{"formula": "Mg7CdO8", "sg": "R-3m", "xc": "PET-OMat-S+D3(BJ) (machine-learned potential)", "atomic volume [A^3/atom]": 9.8}
{"formula": "NaAg3ZrSe4", "sg": "P-43m", "xc": "r2SCAN", "atomic volume [A^3/atom]": 28.0}
{"formula": "TiZrSnC", "sg": "P-6m2", "xc": "PET-OMAD-S (machine-learned potential)", "atomic volume [A^3/atom]": 16.0}
{"formula": "CaCd₃F₄Cl₄", "sg": "Pm", "xc": "SevenNet-0+D3(BJ) (machine-learned potential)", "atomic volume [A^3/atom]": 19.9}
{"formula": "Cu₃Sn", "sg": "P6₃/mmc", "measured": "Cu3Sn (Cmcm): volume 14.29 Å³/atom (293 K, diffraction)", "xc": "PBEsol", "atomic volume [A^3/atom]": 13.8}
{"formula": "InGaSe2", "sg": "P3m1", "xc": "vdW-DF", "atomic volume [A^3/atom]": 31.1}
{"formula": "Si₄C₃Ge", "sg": "Pmm2", "case": "at p = 12 GPa", "xc": "SevenNet-0 (machine-learned potential)", "atomic volume [A^3/atom]": 11.7}
{"formula": "barium hexafluorostannate (BaSnF₆)", "sg": "R3̄", "xc": "PBEsol", "atomic volume [A^3/atom]": 14.6}
{"formula": "α-tantalum hemicarbide", "case": "biaxial ε∥ = +0.8%, (112̄0) plane", "measured": "unstrained Ta2C (P-3m1): volume 13.77 Å³/atom (293 K, diffraction)", "xc": "MACE-MPA-0 (machine-learned potential)", "atomic volume [A^3/atom]": 14.0}
{"formula": "ordered Mg₀.₅Zn₀.₅O", "sg": "P4/nmm", "xc": "WC", "atomic volume [A^3/atom]": 9.6}
{"formula": "CdPbTeO₆", "sg": "P312", "xc": "HSE06", "atomic volume [A^3/atom]": 13.5}
{"formula": "Hf₃ZrGe₄Sb₄", "sg": "I4mm", "xc": "r2SCAN", "atomic volume [A^3/atom]": 20.8}